triclinic MnAg8Sb7S8 [P1] | r²SCAN+rVV10 | compression modulus 37 GPa
hexagonal Al3Ni2Th [P6/mmm] | r²SCAN | volume 16.4 Å³ per atom
tetragonal CuBiOSe [P4/nmm], (1 0 2)-oriented surface | r²SCAN | surface energy γ 0.46 J/m²
orthorhombic Ag3AsS4 [Pmn2_1] | DD-r²SCANH with spin-orbit coupling | computed bandgap 1.67 eV
CdZnSb2 [P212121] | r²SCAN | computed bandgap 0.26 eV
monoclinic NbTa5C4 [C2/m] | GGA-PBEsol | formation enthalpy -0.61 eV atom⁻¹
tetragonal Ga4Ti2Tb [I4/mmm] | revTPSS | volume 17.2 Å³ per atom
monoclinic Mg4SiS6 [Cc], (1 0 0)-oriented surface | r²SCAN | surface energy γ 0.49 J/m²
NbVO5 [P4/nmm] | HSE | computed direct band gap 3.08 eV | computed band gap including spin-orbit coupling 3.08 eV
CrF3 [R-3c] | r²SCAN+U | largest local moment 2.40 Bohr magnetons | Js 0.00 T | energy of the lowest non-ferromagnetic order relative to the ferromagnetic state -7 meV per magnetic atom [experiment: ordered moment = 3 μB (rhombohedral VF3 type, for Cr, neutron diffraction)]
Cu15Si4 [I-43d], (111) surface | r²SCAN | adsorption energy of intact CO2 (r²SCAN) -0.20 eV
HfSn9O20 [C2/m] | HSE | computed band gap including spin-orbit coupling 3.17 eV
monoclinic GaK3Se3 [P2_1/c] | r²SCAN+rVV10 | compression modulus 20 GPa
monoclinic ScYSrTe4 [P2/m] | HSE06+D3 | formation enthalpy -1.66 eV atom⁻¹
cubic Ta4CN3 [Pm-3m] | r²SCAN | net magnetic moment μ 0.00 μ_B/atom
orthorhombic AlCdSbTe [Pmn2_1], (0 1 0)-oriented surface | r²SCAN+rVV10 | VBM depth below vacuum 5.00 eV
geikielite (TiMgO3) [R-3] | HSEsol | formation enthalpy -3.19 eV atom⁻¹ [experiment: formation enthalpy = -1570 kJ/mol (298 K, Kubaschewski's thermochemical tables)]
triclinic Mg7MoO16 [P1] | r²SCAN (remark: the magnetic order is undecided) | net magnetic moment μ 0.08 μ_B/atom
tetragonal URb2O4 [I4/mmm] | r²SCAN+rVV10 | formation enthalpy -2.87 eV atom⁻¹ [experiment: formation enthalpy = -1922.7 kJ/mol (298.15 K, solution calorimetry)]
tetragonal InCuGeS4 [I-4] | the study of doping limits (r²SCAN, against HSE06's band edges) | upper limit of the Fermi level under n-type doping, measured down from the CBM 0.66 eV | p-type Fermi level limit above Ev 0.69 eV
ZrCoCu [Imma], (103) surface | r²SCAN | work function Φ 4.07 eV
monoclinic Pt5Ge [C2/m] | r²SCAN | shear modulus 53 GPa | Young's modulus of elasticity 149 GPa
triclinic SnZr3O8 [P1] | r²SCAN | ρ 6.07 g/cm^3 | decomposition energy (negative if stable) 33 meV atom⁻¹ | cohesive energy (E_coh) 6.83 eV atom⁻¹
cubic CdMg3S4 [P-43m], Ag-on-Mg substitution (Ag_Mg) | the study of a defect (r²SCAN, along one configuration coordinate) | defect emission linewidth (FWHM) at T = 300 K 0.34 eV | Huang-Rhys factor of the defect 10.1
orthorhombic Co5Mn6Ge [Cmmm], (0 1 0)-oriented surface | RPBE | DFT-RPBE adsorption energy E_ads of O -0.85 eV | DFT-RPBE adsorption energy E_ads of C 1.22 eV | carbon adsorption energy minus oxygen adsorption energy calculated with the RPBE functional 2.06 eV
orthorhombic GaTa3N [Cmcm] | r²SCAN | ρ 14.59 g/cm^3 | decomposition energy (negative if stable) 48 meV atom⁻¹ | cohesive energy (E_coh) 7.02 eV atom⁻¹ | density of states at the Fermi energy 0.38 per eV per atom
hexagonal Ga2Zn2O5 [P6_3/mmc], (10-10)-oriented surface | r²SCAN | surface energy γ 0.98 J/m²
rhombohedral NdKO2 [R-3m] | HSE (remark: 4f levels left out) | computed bandgap 5.16 eV
tetragonal ZnAg2GeTe4 [I-4] | r²SCAN+rVV10 | computed direct band gap 0.43 eV
tetragonal Zr2Ca2O5Cl2 [I4/mmm] | r²SCAN+rVV10 | volume 17.0 Å³ per atom
orthorhombic ZrGe2 [Cmcm], (0 2 1)-oriented surface | r²SCAN (remark: on (021), O next to Zr, H to Ge) | kinetic barrier to dissociation of surface-bound H2O with the r2SCAN meta-GGA 0.51 eV | dissociative chemisorption energy of H2O with fragments on neighbouring sites at the r²SCAN level -0.65 eV | r2SCAN saddle-point energy for H2O dissociation -0.116 eV
Ag2MgSiS4 [I-42m] | HSE | computed bandgap 2.62 eV